First-principles data

## BaCu2GeSe4 (P3121)
r2SCAN results
average volume per atom: 25 Å³/atom

## Cd₂MgSe₄Zn (I4̄, tetragonal)
r2SCAN+rVV10 results
average volume per atom: 26 Å³/atom

## chalcopyrite CuGaS2 (I-42d)
HSE06 results
average volume per atom: 19 Å³/atom
experimental value: volume 18.75 Å³/atom (diffraction)

## Sc4Ti3O12 (P-1)
r2SCAN results
average volume per atom: 11 Å³/atom

## Al₃B₂Mn₄ (Cmmm, orthorhombic)
r2SCAN results
average volume per atom: 12 Å³/atom

## Ba3CaP2Br2 (Cm)
r2SCAN results
average volume per atom: 35 Å³/atom

## Cs₃Cu₄O₃₂PbS₈ (P1, triclinic)
r2SCAN+U results
average volume per atom: 15 Å³/atom

## Pt5In (Cmmm)
BEEF-vdW results
average volume per atom: 17 Å³/atom

## AcNi2Ge (Pnma)
r2SCAN results
average volume per atom: 18 Å³/atom

## Ga4SbAs3 (P-43m)
r2SCAN+rVV10 results
average volume per atom: 24 Å³/atom

## K₂O₈RbTbV₂ (P3̄m1, trigonal)
r2SCAN+rVV10 results
average volume per atom: 16 Å³/atom
experimental value: volume 17.04 Å³/atom (diffraction)

## La₂NiP (P2₁/m, monoclinic)
r2SCAN results
average volume per atom: 24 Å³/atom